DFT results

ZrW2O8 [P213, no. 198]; r2SCAN; theoretical least direct gap: 4.23 eV; vs experiment: band gap 4.0 eV
Zn2AuInTe4 [Pc, no. 7]; HSE06; theoretical least direct gap: 1.09 eV
Na4CdP2 [P21/m, no. 11]; HSE06; theoretical least direct gap: 0.84 eV
Pb3CrO6 [P-1, no. 2]; HSE06; theoretical least direct gap: 2.66 eV; density: 7.26 g/cm³; energy above competing phases: 9 meV/atom